Computed values

| compound | symmetry | case | theory | result | measured |
|---|---|---|---|---|---|
| RbGeBrI2 | Cm | ε_[001] = +3.6%, uniaxial | DFT-PBEsol | a 8.487 Å; length of lattice vector b 8.231 Å; length of lattice vector c 5.743 Å; density 4.087 g cm⁻³; mean nearest-neighbour distance 2.858 Å; shortest Rb–neighbor distance in the first coordination shell 3.679 Å | - |
| cobalt gold phosphide (Co3AuP6) | R-3m | - | DFT-PBE | a 3.768 Å; length of lattice vector c 34.12 Å | - |
| tetragonal BaNi2As2 | I4/mmm | +2% uniaxial strain along [001] | DFT-PBE | a 4.128 Å; length of lattice vector c 12.09 Å; density 6.519 g cm⁻³; mean nearest-neighbour distance 2.586 Å; shortest As–neighbor distance in the first coordination shell 2.366 Å; maximum first-shell As–neighbour separation r_max 2.366 Å | unstrained BaNi2As2 (ThCr2Si2 type, I4/mmm): a = 4.136, c = 11.66 Å (single crystal, 200 K, single-crystal neutron diffraction) |
| LaHF | F-43m | at 12 GPa | DFT-PBE | a 5.568 Å; density 6.113 g cm⁻³; mean nearest-neighbour distance 2.411 Å; average distance from the La site to its 8 nearest neighbors 2.411 Å | - |
| cadmium iron vanadium oxide (Cd3Fe3VO8) | C2/m | - | PBE+U | a 10.86 Å; length of lattice vector b 6.503 Å; length of lattice vector c 6.396 Å; lattice angle β of the conventional cell 123.3 ° | - |
| iron nickel titanium oxide (FeNiTi2O6) | R3 | - | PBE+U | a 5.123 Å; length of lattice vector c 14.03 Å | - |
| Ga2Al3BN6 | Cm | - | DFT-PBEsol | a 11.27 Å; length of lattice vector b 3.050 Å; length of lattice vector c 7.171 Å; density 4.389 g cm⁻³; mean nearest-neighbour distance 1.787 Å; lattice angle β of the conventional cell 104.6 ° | - |
| TiGeSi | C2/c | - | DFT-PBE | a 4.932 Å; length of lattice vector b 8.475 Å; length of lattice vector c 4.996 Å; density 5.426 g cm⁻³; mean nearest-neighbour distance 2.589 Å; lattice angle β of the conventional cell 119.4 ° | - |
| SnGe4STe4 | R3m | +0.75% biaxial strain parallel to (11-20) | rev-vdW-DF2 | a 4.211 Å; length of lattice vector c 53.78 Å; density 5.772 g cm⁻³; mean nearest-neighbour distance 2.828 Å; shortest S–neighbor distance in the first coordination shell 2.748 Å; maximum first-shell S–neighbour separation r_max 3.095 Å | - |
| thallium rhenium sulfide (TlReS4) | I41/amd | P = 2 GPa | DFT-PBE | a 6.469 Å; length of lattice vector c 16.26 Å; density 5.063 g cm⁻³; mean nearest-neighbour distance 2.322 Å; shortest S–neighbor distance in the first coordination shell 2.147 Å; maximum first-shell S–neighbour separation r_max 2.147 Å | - |
| indium aluminum phosphide (In4AlP5) | Cm | ε_[010] = -0.75%, uniaxial | DFT-PBEsol | a 13.59 Å; length of lattice vector b 4.068 Å; length of lattice vector c 10.04 Å; density 4.398 g cm⁻³; mean nearest-neighbour distance 2.469 Å; shortest P–neighbor distance in the first coordination shell 2.369 Å | - |
| La-Cu compound LaCu2 | P6/mmm | -1.5% biaxial strain parallel to (11-20) | DFT-PBEsol | a 4.248 Å; length of lattice vector c 3.686 Å; density 7.555 g cm⁻³; mean nearest-neighbour distance 2.650 Å; shortest La–neighbor distance in the first coordination shell 3.044 Å; maximum first-shell La–neighbour separation r_max 3.102 Å | unstrained LaCu2 (P6/mmm): a = 4.346, c = 3.807 Å (diffraction) |
| Li3SbS4 (lithium thioantimonate) | P-43m | - | DFT-PBE | a 6.171 Å; density 1.914 g cm⁻³; mean nearest-neighbour distance 2.436 Å | - |
| Ge2SSe | R-3m | P = 1 GPa | DFT-PBEsol | a 3.838 Å; length of lattice vector c 18.77 Å; density 5.332 g cm⁻³; mean nearest-neighbour distance 2.693 Å; shortest Se–neighbor distance in the first coordination shell 2.753 Å; maximum first-shell Se–neighbour separation r_max 2.753 Å | - |
| LaSc2BiO6 | R32 | - | DFT-PBE | a 5.785 Å; length of lattice vector c 13.95 Å; density 6.578 g cm⁻³; mean nearest-neighbour distance 2.153 Å | - |
| Ba2CoS2Br2 | I4/mmm | (001)-layered antiferromagnetic order | DFT-PBE | a 4.746 Å; length of lattice vector c 17.41 Å; density 4.720 g cm⁻³; mean nearest-neighbour distance 2.821 Å | - |
| CsCl-type LiHg | Pm-3m | - | DFT-PBE | a 3.334 Å; density 9.296 g cm⁻³; mean nearest-neighbour distance 2.888 Å | a = 3.286 Å (B2) |
| WMoN2 | P-6m2 | -2% biaxial strain in the (0001) plane | DFT-PBE | a 2.815 Å; length of lattice vector c 5.852 Å; density 12.73 g cm⁻³; mean nearest-neighbour distance 2.169 Å; shortest W–neighbor distance in the first coordination shell 2.152 Å; maximum first-shell W–neighbour separation r_max 2.152 Å | - |
| barium calcium titanium oxide (BaCaTi2O6) | P4/mmm | - | DFT-PBEsol | a 3.918 Å; length of lattice vector c 7.817 Å; density 5.109 g cm⁻³; mean nearest-neighbour distance 2.099 Å | - |
| potassium indium sulfide (KInS2) | R-3m | - | DFT-PBEsol | a 3.877 Å; length of lattice vector c 21.69 Å; density 3.847 g cm⁻³; mean nearest-neighbour distance 2.772 Å; shortest S–neighbor distance in the first coordination shell 2.652 Å; maximum first-shell S–neighbour separation r_max 2.652 Å | a = 3.875, c = 21.794 Å (α-NaFeO2 type, normal conditions, quenched high-pressure phase) |
| europium palladium silicide (Eu2PdSi3) | P6/mmm | - | PBE+U | a 8.352 Å; length of lattice vector c 4.461 Å | a = 8.319, c = 4.359 Å (diffraction) |
| mercury zinc sulfide (HgZnS2) | P63mc | P = 4.5 GPa | DFT-r2SCAN | a 3.880 Å; length of lattice vector c 26.16 Å; density 6.427 g cm⁻³; mean nearest-neighbour distance 2.340 Å; shortest S–neighbor distance in the first coordination shell 2.272 Å; maximum first-shell S–neighbour separation r_max 2.504 Å | - |
| Se (selenium) | P21/c | -1% biaxial strain parallel to (001) | r2SCAN+D3(BJ) | a 9.195 Å; length of lattice vector b 8.043 Å; length of lattice vector c 13.03 Å; density 4.358 g cm⁻³; mean nearest-neighbour distance 2.337 Å; shortest Se–neighbor distance in the first coordination shell 2.334 Å | Se (P21/c): a = 9.31, b = 8.07, c = 12.85 Å (X-ray diffraction, on the paper's own axes); unstrained Se (β, P21/c): density 4.8 g/cm³ |
| In5P2Sb3 | R3m | -2.25% biaxial strain parallel to (11-20) | DFT-PBEsol | a 4.375 Å; length of lattice vector c 53.17 Å; density 5.548 g cm⁻³; mean nearest-neighbour distance 2.641 Å; shortest In–neighbor distance in the first coordination shell 2.516 Å; maximum first-shell In–neighbour separation r_max 2.791 Å | - |